Simulation summary

With HSE12s, we obtain for Al5PBi2Sb2 (space group #160) a mean atomic volume of 28.3 Å³ per atom.
Calculations on lead(II) telluride (space group #194) with GFN1-xTB (tight binding) yield a mean atomic volume of 30.1 Å³ per atom. Experimentally, PbTe (Fm-3m) has a volume of 33.36 Å³/atom (120 K, diffraction).
With BEEF-vdW, we obtain for ordered GaAs0.8Sb0.2 (space group #160) a mean atomic volume of 25.4 Å³ per atom.
Calculations on HgGa4P4Te (space group #160) (under biaxial strain of -1.2% in the (0001) plane) with r2SCAN+rVV10 yield a mean atomic volume of 22.0 Å³ per atom.
With r²SCAN, we obtain for Nb6InSn (space group #200) (-2% uniaxial deformation along [001]) a mean atomic volume of 18.6 Å³ per atom.
Calculations on TiSTe (space group #187) (under an applied pressure of 4.5 GPa) with r2SCAN+D3(BJ) yield a mean atomic volume of 20.8 Å³ per atom.
Calculations on MoPt2-type VPt2 (space group Immm) (+2% biaxial strain in the (001) plane) with mBEEF yield a mean atomic volume of 14.3 Å³ per atom. Measurements on unstrained VPt2 (Immm) find a volume of 14.39 Å³/atom (diffraction).
With r²SCAN, we obtain for La6Al3GaGe2 (space group #5) a mean atomic volume of 28.3 Å³ per atom.
Calculations on TiIn4N5 (space group #119) with TM yield a mean atomic volume of 15.0 Å³ per atom.
Calculations on cubic barium disilicide with GGA-PBEsol yield a mean atomic volume of 24.6 Å³ per atom. When BaSi2 (P-3m1) is measured, the volume is 25.20 Å³/atom (diffraction).
Calculations on PdIn (space group #221) (+0.75% uniaxial deformation along [111]) with HSE yield a mean atomic volume of 17.6 Å³ per atom.
With GGA-PBEsol, we obtain for Ag2ZnSiO4 (space group Pc) a mean atomic volume of 12.8 Å³ per atom. In the lab, it shows a volume of 12.98 Å³/atom (diffraction).
With GGA-PBEsol, we obtain for zinc-blende mercuric telluride (under biaxial strain of -3% in the (001) plane) a mean atomic volume of 33.8 Å³ per atom. In experiments on unstrained HgTe (F-43m), the volume is 34.01 Å³/atom (diffraction).
Calculations on FeMn4Ge3 (space group #123) with PET-OMat-S (machine-learned potential) yield a mean atomic volume of 12.9 Å³ per atom.
Calculations on GaAl3N3As (space group #6) with GGA-PBEsol yield a mean atomic volume of 13.1 Å³ per atom.
With HSE, we obtain for KLi2As (space group #160) a mean atomic volume of 25.4 Å³ per atom.